VPd₂ (Cmcm, no. 63) by v2-sregTM → calculated band gap 0.00 eV
Sr₂AuN (R3m, no. 160) by HSE06 → calculated band gap 1.25 eV
TiIr7 (Fm-3m), -2% biaxial strain in the (001) plane by r2SCAN+SOC → calculated band gap 0.00 eV
alpha-SnS (Pnma, no. 62), 4.5 GPa by HSE06 → calculated band gap 0.83 eV [experiment: SnS (Pnma) at ambient pressure: band gap = 1.08 eV (300 K, optical absorption)]
Ga₅P₂As₃ (I-4m2, no. 119) by r2SCAN → calculated band gap 1.44 eV [experiment: GaAs0.6P0.4 (alloy, F-43m): band gap = 1.91 eV (300 K)]
Ta₃InB (Pm-3m, no. 221) by HSE06 → calculated band gap 0.00 eV
NiZnSi (Pmmm) by HSE06 → calculated band gap 0.00 eV
wurtzite AlN, sheared by +1.12% between the [0001] and [11-20] axes by HSE06 → calculated band gap 5.61 eV [experiment: unstrained AlN (wurtzite, P63mc): band gap = 6.2 eV (300 K, direct)]
LaY₂TiO (P4/mmm, no. 123) by PBEsol+SOC → calculated band gap 0.00 eV
L10 IrMn by PBEsol+DMFT → calculated band gap 0.00 eV
W₂RhC (P6₃/mmc, no. 194) by HSEsol+SOC → calculated band gap 0.00 eV
MgHg₃SeTe₃ (R3m, no. 160), in the MgCd₃SeTe₃ lattice by HSE06 → calculated band gap 0.43 eV
LiSrSb (P-6m2) by r2SCAN → calculated band gap 0.65 eV
N3Cl (Cmc21) by HSE06+D3(BJ) → calculated band gap 3.84 eV
SnSi₃ (P2/m, no. 10) by r2SCAN → calculated band gap 0.27 eV
BaMnSO (P21/m), +1% biaxial strain in the (010) plane by HSE06 → calculated band gap 3.17 eV
Sc₂GaAl (Fm-3m, no. 225) by LDA → calculated band gap 0.00 eV
ilmenite-type CaSnO₃ by DD-RSH-CAM → calculated band gap 6.41 eV [experiment: band gap = 4.4 eV (powder, optical absorption)]
Li₂O (P4₂/mnm, no. 136), +2% biaxial strain parallel to (001) by PBEsol → calculated band gap 3.21 eV [experiment: unstrained Li2O (Fm-3m): band gap = 8.0 eV (single crystal)]
Zr₃Nb₂WN₆ (P3m1, no. 156) by r2SCAN → calculated band gap 0.00 eV
ZrS₂ (P6₃mc, no. 186), (0001)-plane biaxial strain: -4.5%, cell clamped out of plane by HSE06+D3 → calculated band gap 1.28 eV [experiment: ZrS2 (P-3m1): band gap = 1.68 eV (n-type)]
CdZnTe₂ (Pmm2, no. 25), -2% biaxial strain parallel to (001) by evGW@r2SCAN → calculated band gap 2.01 eV
ScAl₂N₃ (P3m1, no. 156) by PBEsol → calculated band gap 2.86 eV
InSn₂Te₃ (P-3m1, no. 164) by HSE06 → calculated band gap 0.00 eV